half-Heusler NbFeSb / DFT (PBE) / calculated direct band gap: 1.105 eV
C₃Si₂ (R3m, No. 160), biaxial ε∥ = +1.5%, (0001) plane / HSEsol / calculated energy band gap: 1.31 eV
ZrTiNbN3 (Imm2), +1.6% biaxial strain in the (001) plane, other dimensions held / r2SCAN meta-GGA / calculated energy band gap: 0.00 eV
PtNiCu2 (Cm) / DFT (PBE) (remark: doubtful) / magnetization M: 0.06 μB/atom
γ-MoC / DFT-LDA (remark: without LO-TO splitting) / highest phonon wavenumber at q = 0 (without LO–TO splitting): 625 cm-1
La₂Pd₃IrSi₄ (P4mm, No. 99) / PET-MAD-S 1.6 (machine-learned potential) / bulk modulus K: 116 GPa
NbAs (I4₁md, No. 109) / DFT (PBEsol) / second-order elastic constant C44: 90.74 GPa / Poisson's ratio (Hill): 0.275 / polycrystalline longitudinal elastic wave velocity vl: 6.115 km/s / aggregate shear-wave velocity VS: 3.406 km/s / θD from the mean sound velocity: 437.5 K [experiment: Debye temperature = 450 K (Weyl semimetal phase, single crystal, calorimetric, thermal relaxation calorimetry)]
Li₂HCl (R3̄m, No. 166), +1% strain applied along the [11̄00] axis / rev-vdW-DF2 / volume per atom: 13.2 Å³/atom
IrCo₂Ni (R3̄m, No. 166), at the lattice parameters of FeCo₂Ni / revPBE / magnetization M: 1.07 μB/atom
tetragonal BaTiO3 (P4mm), +0.8% biaxial strain in the (100) plane / HSEsol / calculated energy band gap: 3.23 eV [experiment: unstrained BaTiO3 (tetragonal, P4mm): band gap = 3.2 eV]
ordered Hf₀.₅Ti₀.₅O₂ (Pmn2₁, No. 31) / vdW-DF-C09 / orientationally averaged effective hole mass (harmonic average): 1.960 m₀
Li₂CoNiO₄ (Imma, No. 74), initial structure: Imma, form 1 / DFT (PBEsol) / density of states within about 0.4 eV of the Fermi energy: 0.300 states/eV per atom / spin polarisation in the vicinity of the Fermi level: 66.47 % / largest on-site spin moment: 0.794 μ_B
Au2ClBr (I41md), -1.2% biaxial strain in the (001) plane / SevenNet-0+D3(BJ) (machine-learned potential) / volume per atom: 26.3 Å³/atom
NaNbO₃ (R3c, No. 161), -1.5% strain applied along the [0001] axis / vdW-DF2 / energy difference ΔE with respect to the unstrained lattice: 1.992 meV/atom / applied uniaxial stress (σ > 0 for tension): -2.132 GPa
AlSb (F-43m), at 0.5 GPa / HSE06+D3(BJ) / calculated direct band gap: 2.154 eV [experiment: AlSb (zincblende, F-43m) at ambient pressure: smallest direct gap = 2.22 eV]
ErAuAl (F4̄3m, No. 216) / DFT (PBE) / enthalpy of formation: -0.59 eV atom⁻¹
Ca₃PI₃ (Pm3̄m, No. 221) / DFT (PBE) / enthalpy of formation: -1.49 eV atom⁻¹
ordered Mg₀.₅Cd₀.₅S (P3m1, No. 156) / DFT-LDA / volume per atom: 23.5 Å³/atom
AgBi₂ (R3̄m, No. 166) / r²SCAN+rVV10 (remark: doubtful) / mean Fermi velocity ⟨vF⟩: 11.51 10⁵ m/s
3C-SiC (F4̄3m, No. 216), at 5 gigapascals / DFT (PBE) / lattice constant a: 4.346 angstrom / mass per unit volume: 3.244 g cm⁻³ / average distance from each atom to its closest neighbor: 1.882 angstrom / shortest bond length from C to its first coordination sphere: 1.882 angstrom / maximum first-shell bond length around carbon: 1.882 angstrom / relative volume variation: -2.232 % [experiment: SiC (cubic, F-43m) at ambient pressure: density = 3.2 g/cm³ (298 K); SiC (β, F-43m) at ambient pressure: a = 4.358 Å]
Y₄Se₃ (R3̄m, No. 166) / DFT (PBEsol) / enthalpy of formation: -1.59 eV atom⁻¹
ordered Si₀.₅Sn₀.₅ (Imm2, No. 44) / DFT (PBE) / Voigt–Reuss–Hill shear modulus: 28.57 GPa / VRH-averaged elastic modulus E: 72.22 GPa / Poisson's ratio (Hill): 0.264 / empirically estimated Vickers hardness: 4.313 GPa / polycrystalline longitudinal elastic wave velocity vl: 4.631 km/s / aggregate shear-wave velocity VS: 2.622 km/s
NaBiSe₂ (R3̄m, No. 166) / DFT (PBEsol) / second-order elastic constant C33: 50.31 GPa / second-order elastic constant C44: 22.57 GPa / Poisson's ratio (Hill): 0.254 / polycrystalline longitudinal elastic wave velocity vl: 3.310 km/s / aggregate shear-wave velocity VS: 1.900 km/s / θD from the mean sound velocity: 211.0 K
Hg4ZnS2Te3 (R3m) / Stillinger-Weber (force field) (remark: without LO-TO splitting) / highest phonon wavenumber at q = 0 (without LO–TO splitting): 330 cm-1